{"compound": "Y3NiGa3Sn2", "space_group": "P-62m", "system": "(10-10) surface, 12.4 Å film", "method": "SOGGA", "density of states within about 0.2 eV of the Fermi level [states/eV per atom]": 0.519}
{"compound": "Ta4FeP", "space_group": "P4/mcc, No. 124", "method": "HSEsol", "density of states within about 0.4 eV of the Fermi level [states/eV per atom]": 0.530}
{"compound": "RuCu4Au4", "space_group": "I4/mmm, No. 139", "method": "GGA-PBEsol", "net magnetic moment [μB per atom]": 0.07}
{"compound": "TaV2 Laves phase", "space_group": "Fd-3m, No. 227", "system": "Na-on-Ta substitution, on 1 of 8 sublattice sites", "method": "SCAN", "remark": "doubtful: it includes the strain energy of another functional's geometry", "substitution energy [eV]": 4.77}
{"compound": "FeAu4 (001)", "space_group": "I4/mmm, No. 139", "system": "t_film = 9.9 Å", "method": "r²SCAN", "mean distance to the nearest neighbour [Å]": 2.786, "distance between the film's outermost nuclei [Å]": 7.900, "shortest distance between two atoms [Å]": 2.727}
{"compound": "Mo5S7SeTe2", "space_group": "Cm, No. 8", "system": "sheet, layer count 1", "method": "r2SCAN+rVV10+SOC", "remark": "doubtful: it includes the strain energy of another functional's geometry", "formation energy [eV per atom]": -0.80}
{"compound": "BaAu2P4 (100)", "space_group": "Fddd, No. 70", "system": "t_film = 4.9 Å", "method": "GGA-PBEsol", "mean distance to the nearest neighbour [Å]": 2.382, "distance between the film's outermost nuclei [Å]": 3.372, "shortest distance between two atoms [Å]": 2.157}
{"compound": "Sn2GeSiO8", "space_group": "Imm2, No. 44", "system": "Bi-on-Sn substitution (site 2 of 2), on 1 of 8 sublattice sites", "method": "r2SCAN+rVV10", "calculated widest gap near the Fermi level [eV]": 1.204, "calculated gap between filled and empty levels [eV]": 0.000}
{"compound": "MoCr2", "space_group": "P63/mmc, No. 194", "system": "neutral Cr vacancy (12-fold site), calculated in a cell of 36 atoms", "method": "r²SCAN", "density of states within about 0.4 eV of the Fermi level [states/eV per atom]": 1.224}
{"compound": "Cs3H2F (001)", "space_group": "Immm, No. 71", "system": "t_film = 6.5 Å", "method": "HSE", "distance between the film's outermost nuclei [Å]": 4.191, "shortest distance between two atoms [Å]": 3.021}
{"compound": "orthorhombic CaGeO3 perovskite", "system": "Cu-on-Ca substitution, on 1 of 8 sublattice sites", "method": "HSE", "remark": "doubtful", "calculated widest gap near the Fermi level [eV]": 2.891}
{"compound": "ZrS3", "space_group": "P21/m, No. 11", "method": "HSEsol", "calculated widest gap near the Fermi level [eV]": 1.890, "calculated gap between filled and empty levels [eV]": 1.890, "experiment": "optical gap = 2.2 eV (ZrSe3 type, optical absorption)"}
{"compound": "Y2SnC (10-10)", "space_group": "P63/mmc, No. 194", "system": "t_film = 12.4 Å", "method": "GGA-PBEsol", "work function [eV]": 3.26}
{"compound": "Nb2Pd9Sb", "space_group": "P4/mmm, No. 123", "method": "r2SCAN+rVV10+SOC", "density of states within about 0.4 eV of the Fermi level [states/eV per atom]": 0.634}
{"compound": "La3Zn2Ga (100)", "space_group": "Cmmm, No. 65", "system": "t_film = 5.2 Å", "method": "PET-OMAD-S (machine-learned potential)", "surface energy [J/m²]": 0.76}
{"compound": "Y2MnNiO6", "space_group": "C2/m, No. 12", "method": "PBEsol+DMFT", "largest lasting moment of a d shell in the paramagnet [μB]": 2.956, "largest instantaneous moment of a d shell [μB]": 3.142}
{"compound": "TaRh6Pt5", "space_group": "Cmmm", "system": "Ag substituting for Pt (site 2 of 3), 1 in 15", "method": "BEEF-vdW", "density of states within about 0.4 eV of the Fermi level [states/eV per atom]": 1.168}
{"compound": "ScTiNi4Ga2", "space_group": "P-6m2, No. 187", "method": "HSE", "density of states within about 0.4 eV of the Fermi level [states/eV per atom]": 0.478}
{"compound": "Au4In2SnSb", "space_group": "Pmm2, No. 25", "method": "r²SCAN", "volume [Å³ per atom]": 21.8}
{"compound": "L12 FePd3", "method": "mBEEF", "density of states within about 0.4 eV of the Fermi level [states/eV per atom]": 0.753, "spin polarisation near the Fermi level [%]": -47.75, "largest spin moment on one atom [μB]": 3.514, "experiment": "ordered moment = 2.73 μB (ordered AuCu3 type, for Fe)"}
{"compound": "Zr6N5", "space_group": "C2/m", "system": "(110) surface, 13.9 Å film", "method": "HISS", "work function [eV]": 3.30}
{"compound": "V2TaNbO8", "space_group": "Immm", "method": "GGA-PBEsol", "remark": "without LO-TO splitting", "highest zone-center phonon frequency [cm⁻¹]": 701}
{"compound": "Sn2S3Te", "space_group": "P1, No. 1", "system": "Se-on-Te substitution (site 1 of 2), on 1 of 4 sublattice sites", "method": "optB86b-vdW", "density of states within about 0.4 eV of the Fermi level [states/eV per atom]": 0.143}
{"compound": "SrSnF6", "space_group": "P312, No. 149", "method": "HSE", "calculated band gap [eV]": 7.98}